Calculated properties

1. orthorhombic ordered Al0.5In0.5N [Pmn21]: DFT-PBEsol mean atomic volume 12.7 Å^3/atom
2. NbPtS2Se2 [P-3m1]: rVV10 mean atomic volume 21.5 Å^3/atom
3. monoclinic Cu2GeS3 [Cc], +0.75% biaxial strain in the (001) plane: PET-OMat-S (machine-learned potential) mean atomic volume 19.0 Å^3/atom
4. L11 PtCu [R-3m], biaxially strained by +4.5% in the (11-20) plane: PET-OMAD-S (machine-learned potential) mean atomic volume 14.2 Å^3/atom
5. monoclinic Sc3In3Ga2N8 [P2/m], biaxially strained by -2.4% in the (010) plane: DFT-PBEsol mean atomic volume 10.9 Å^3/atom
6. Pd3Se2 [R32], at 2.5 GPa: DFT-PBEsol mean atomic volume 17.9 Å^3/atom
7. cuprite Cu2O, under uniaxial strain of +2.25% in the [111] direction: PET-OMAD-S (machine-learned potential) mean atomic volume 12.5 Å^3/atom [experiment: unstrained Cu2O (Pn-3m): volume 12.96 Å³/atom (diffraction)]
8. tetragonal PtAg2Zn3 [P4/mmm]: PET-MAD-S 1.6 (machine-learned potential) mean atomic volume 15.2 Å^3/atom
9. orthorhombic Rb4Li2BiSb [Amm2]: DFT-r2SCAN mean atomic volume 40.6 Å^3/atom
10. tetragonal CuGa3As2Te2 [P-4m2]: PET-OMat-S+D3(BJ) (machine-learned potential) mean atomic volume 24.9 Å^3/atom
11. Ga3P2As [P-4m2]: GFN1-xTB (tight binding) mean atomic volume 23.0 Å^3/atom
12. orthorhombic GeCu2O4 [Fddd], biaxially strained by +1% in the (110) plane: CHGNet 0.3.0 (machine-learned potential) mean atomic volume 11.4 Å^3/atom
13. rhombohedral CaFe2HfO6 [R3]: DFT-PBEsol (remark: not the ground state; doubtful) mean atomic volume 10.7 Å^3/atom
14. trigonal ZnO [P3m1]: DFT-HSE06 mean atomic volume 11.9 Å^3/atom [experiment: ZnO (P63mc): volume 11.80 Å³/atom (diffraction)]
15. rhombohedral AlB4P5 [R3m]: GFN1-xTB (tight binding) mean atomic volume 13.7 Å^3/atom
16. L12 Pt3Ag [Pm-3m], -1% uniaxial strain along [110]: optB88-vdW mean atomic volume 16.1 Å^3/atom [experiment: unstrained Pt3Ag (Pm-3m): volume 14.83 Å³/atom (diffraction)]